Calculated properties

Q: What does r2SCAN+rVV10 give for monoclinic Nb22S6Se5 (C2/m)?
A: The bulk modulus is 110 GPa.

Q: What does r2SCAN give for cubic O7Tl2Zr2 (Fd-3m)?
A: The bulk modulus is 148 GPa.

Q: What does r2SCAN+U give for NiNb7V7AsO32 (P1)?
A: The bulk modulus is 212 GPa.

Task: estimate the r2SCAN result for monoclinic scandium vanadate (P2/c).
Answer: bulk modulus 158 GPa
Experiment gives ScVO4 (zircon, I41/amd) a bulk modulus of 178 GPa (300 K, high-pressure powder XRD).

Q: What does r2SCAN give for Zr5ZnSb2 (I4/mcm)?
A: The bulk modulus is 117 GPa.

Q: What does PBEsol give for Ba4HfO6 (R-3c)?
A: The bulk modulus is 86 GPa.

Task: estimate the r2SCAN+rVV10 result for trigonal Bi7Lu4PbTe18 (P-3m1).
Answer: bulk modulus 30 GPa

Q: What does r2SCAN give for trigonal As2Cd2Sr (P-3m1)?
A: The bulk modulus is 53 GPa.

Task: estimate the r2SCAN result for La3O3(O2)2 (C2/m).
Answer: bulk modulus 58 GPa

Task: estimate the r2SCAN result for monoclinic GeHf3O12Si2 (C2/c).
Answer: bulk modulus 250 GPa

Q: What does r2SCAN give for tetragonal La4OZn2 (I4/mmm)?
A: The bulk modulus is 58 GPa.

Task: estimate the r2SCAN result for monoclinic AgIrPr2 (P2_1/m).
Answer: bulk modulus 74 GPa